At the MACE-MPA-0 (machine-learned potential) level, Mg2CdZnSe4 in Amm2 shows a mean atomic volume of 27.0 Å³/atom.

At the PBEsol level, AgSn₂ in I4/mcm shows a mean atomic volume of 22.9 Å³/atom.

According to vdW-DF-cx, montroydite (mercury oxide) (remark: doubtful: it relaxed to a cell whose proportions differ from the given one's by over 8%) has a mean atomic volume of 15.1 Å³/atom. Measurements on HgO (Pnma) find a volume of 16.07 Å³/atom (diffraction).

According to PBEsol, ordered Ga₀.₈Al₀.₂Sb₀.₂As₀.₈ in R3m has a mean atomic volume of 23.9 Å³/atom.

At the r²SCAN+rVV10 level, TiIrRhSn in I4̄m2 shows a mean atomic volume of 15.5 Å³/atom.

At the r2SCAN level, PrScPt₂Zn in F222 shows a mean atomic volume of 20.6 Å³/atom.

According to PBEsol, TiMo₂Mn in F4̄3m has a mean atomic volume of 14.0 Å³/atom.

According to PET-OMat-S+D3(BJ) (machine-learned potential), NaH₂N in P4̄2₁m (under biaxial strain of -1% in the (001) plane) has a mean atomic volume of 9.4 Å³/atom. In the lab, unstrained NaH2N (Fddd) shows a volume of 11.79 Å³/atom (diffraction).